{"compound": "NbScBO", "space_group": "Pmmn, #59", "method": "DFT (PBE)", "volume [Å³/atom]": 11.4}
{"compound": "Cr5Cu2Se8", "space_group": "Pm, #6", "method": "r²SCAN+rVV10", "volume [Å³/atom]": 19.2}
{"compound": "SrRa2Te6", "space_group": "I422, #97", "method": "r²SCAN+rVV10", "volume [Å³/atom]": 39.1}
{"compound": "Rh6NaSi4", "space_group": "P-6m2, #187", "method": "r2SCAN meta-GGA", "volume [Å³/atom]": 14.2}
{"compound": "Cu2SnS3", "space_group": "Imm2", "method": "r²SCAN+rVV10", "volume [Å³/atom]": 19.7, "observed": "Cu2SnS3 (Cc): volume 20.11 Å³/atom (diffraction)"}
{"compound": "Mg5I2O12", "space_group": "R-3", "method": "r2SCAN meta-GGA", "volume [Å³/atom]": 10.6}
{"compound": "AuAgRb2I6", "space_group": "I4/mmm, #139", "method": "r²SCAN+rVV10", "volume [Å³/atom]": 39.6}
{"compound": "U2AsP", "space_group": "C2/c, #15", "method": "r2SCAN meta-GGA", "volume [Å³/atom]": 24.5}
{"compound": "Au4Li2S3", "space_group": "I-42m, #121", "method": "r2SCAN meta-GGA", "volume [Å³/atom]": 20.4}
{"compound": "Ba2LaBiO6", "space_group": "C2/m", "method": "r²SCANh", "volume [Å³/atom]": 16.9}
{"compound": "tungsten trioxide (WO3)", "space_group": "R3, #146", "method": "r²SCAN+rVV10", "volume [Å³/atom]": 13.0, "observed": "WO3 (P21/c): volume 13.22 Å³/atom (diffraction)"}
{"compound": "MgLiNaS2", "space_group": "P3m1, #156", "method": "r²SCANh", "volume [Å³/atom]": 19.4}
{"compound": "Ga2Fe3Zr3Si", "space_group": "P-62m, #189", "system": "no spin", "method": "DFT (PBE)", "volume [Å³/atom]": 15.4}
{"compound": "TlBiSe2", "space_group": "R-3m", "method": "r²SCAN+rVV10", "volume [Å³/atom]": 30.0}
{"compound": "Al9Os8", "space_group": "I4/mmm, #139", "method": "r2SCAN meta-GGA", "volume [Å³/atom]": 13.5}
{"compound": "LiK5O2I2", "space_group": "Pbam, #55", "method": "DFT (PBE)", "volume [Å³/atom]": 28.2}
{"compound": "TiLaSbO", "space_group": "P4/nmm, #129", "method": "r²SCAN+rVV10", "volume [Å³/atom]": 21.7}
{"compound": "MgCoFe4O8", "space_group": "F-43m", "method": "r²SCAN+U", "volume [Å³/atom]": 10.8}
{"compound": "La2Cr2O5", "space_group": "P42/m", "method": "r²SCAN+U", "volume [Å³/atom]": 14.0}
{"compound": "HfAuGa", "space_group": "F-43m", "method": "r2SCAN meta-GGA", "volume [Å³/atom]": 20.0}
{"compound": "iridium trioxide (IrO3)", "space_group": "R-3c, #167", "method": "r2SCAN meta-GGA", "volume [Å³/atom]": 10.6}
{"compound": "PtCs2I5", "space_group": "P4/mmm, #123", "method": "r²SCAN+rVV10", "volume [Å³/atom]": 44.3}
{"compound": "Cr5Li13O18", "space_group": "P-1, #2", "method": "r²SCAN+U+rVV10", "volume [Å³/atom]": 8.2}
{"compound": "CrAs3O6", "space_group": "Ima2, #46", "method": "r²SCAN+U", "volume [Å³/atom]": 14.1}